Computed values

* w-boron nitride in P63mc, uniaxial strain ∥ [0001]: +2%: r2SCAN (remark: without LO-TO splitting) maximum zone-center phonon frequency (no LO-TO splitting) 1131 cm⁻¹ [measured: unstrained BN (hexagonal layered (h-BN), P63/mmc): highest zone-centre phonon = 1365 cm⁻¹ (powder, Raman spectroscopy)]
* CoAgGe2 in Pmn21: AM05 (remark: doubtful: it includes the strain energy of another functional's geometry) formation energy 0.05 eV/atom
* CuCdCa2S4 in P4/mmm: PBE formation energy -1.09 eV/atom
* FeGe3SeSTe2 in Pm: PBE (remark: not the ground state) formation energy -0.03 eV/atom
* GeSiO4 in Cm: HSE06@PBE computed min. direct gap 6.231 eV
* Cr2Ca3O6 in I4/mmm: r2SCAN total magnetic moment per atom 0.00 μB/atom
* MoHfCN in R3m: PET-OMat-S (machine-learned potential) lowest optical-branch frequency at the BZ center (negative for an imaginary mode) 48.60 cm⁻¹
* Ga6Mn6Hf in P6/mmm: PBE (remark: doubtful: it includes the strain energy of another functional's geometry) formation energy -0.15 eV/atom